- tetragonal TiSiC2 (No. 115), ε_[100] = +1.6%, uniaxial: SCAN atomic volume 12 Å^3/atom
- monoclinic In4GeO8 (No. 12): r²SCAN atomic volume 13 Å^3/atom
- orthorhombic Cd3ZnSSe2Te (No. 38): PET-OMat-S+D3(BJ) (machine-learned potential) atomic volume 28 Å^3/atom
- tetragonal VNb7 (No. 139): r²SCAN atomic volume 17 Å^3/atom
- cubic V2RbCsAs4 (No. 216): TM atomic volume 36 Å^3/atom
- beta-divanadium pentoxide (No. 11), +2.4% (001) biaxial strain: SCAN+rVV10 atomic volume 11 Å^3/atom; vs experimental value: unstrained V2O5 (Pmmn): volume = 12.65 Å³/atom (diffraction)
- Sb4SSeTe4 (Cm): PBEsol+D3(BJ) atomic volume 28 Å^3/atom
- rhombohedral hafnium indium carbide (No. 166): r²SCAN+rVV10 atomic volume 17 Å^3/atom